DFT results

1. kesterite Cu2CdGeSe4 (space group I-4): DFT-LDA (remark: without LO-TO splitting) highest zone-center phonon frequency 251 cm-1; vs measured: Cu2CdGeSe4 (Pmn21): highest zone-centre phonon = 277 cm⁻¹ (powder, 295 K, micro-Raman)
2. SrHg2Si2 (space group I4/mmm): rev-vdW-DF2 lowest optical phonon at the zone centre (negative if imaginary) -40.14 cm⁻¹